First-principles data

Crystal, Space group, Case, lab value, Theory, Remark, Result
B20 RuSi, -, "uniaxial strain ∥ [111]: +3%, transverse dimensions constant", unstrained RuSi (P213): band gap = 0.31 eV (activated resistivity), HSE06@PBE, "doubtful: the step to a band edge, which was taken from another method's bands, may not hold here", calculated E_gap 0.29 eV
Fe3CoMn3, Cm, -, -, PBEsol, doubtful, average of the 12 shortest interatomic distances from the Mn site 2.423 Å
WC3O8, C2, -, -, PBEsol, -, "ρ 5.223 g/cm^3; nearest-neighbor distance averaged over all atoms 1.433 Å; a-axis length 5.528 Å; unit cell dimension b 6.017 Å; lattice parameter c 6.651 Å; ∠(a, c) of the conventional cell 90.87 deg"
Li8TiO6, P63cm, -, -, LDA, -, volume 9.0 Å³ per atom
NbWV2O8, P2/m, uniaxial strain ε = -1% along [100], -, PBE, -, longest V–neighbour distance in the first coordination sphere 2.021 Å; strain averaged over the two transverse directions 0.379 %
SrBaRhO4, I4mm, fixed SrPbRhO4 cell, -, PBEsol, doubtful, electronic density of states near the Fermi level (within about 0.2 eV) 0.587 states/eV per atom; spin polarization near the Fermi level -11.31 %; maximum atom-resolved spin moment 0.230 Bohr magnetons
Ge4S2SeTe, Cm, uniaxial strain ε = +3% along [001], -, rSCAN, -, calculated E_gap 0.39 eV
In3SbAs2, Imm2, -, -, PBEsol, -, ΔHf -0.14 eV per atom
TaMoAs2Cl2, Cm, "uniaxial strain ∥ [001]: +2.4%, transverse dimensions constant", -, PBE+D3(BJ), -, nearest-neighbor distance averaged over all atoms 2.493 Å; shortest Cl–X distance (X in the first shell) 2.461 Å; longest Cl–neighbour distance in the first coordination sphere 2.505 Å
alpha-LiAlO2, R-3m, "uniaxial strain ∥ [1-100]: +2.4%, transverse dimensions constant", -, CHGNet 0.3.0+D3(BJ) (machine-learned potential), -, strain energy 5.132 meV atom⁻¹; uniaxial stress σ (positive in tension) 8.409 GPa
Sc5InN6, C2/m, -, -, PBE, -, average of the 6 shortest interatomic distances from the In site 2.333 Å
VSnSe4, -, "sheet, +1% uniaxial strain along a shortest lattice vector", -, PBE, -, electronic density of states near the Fermi level (within about 0.2 eV) 0.479 states/eV per atom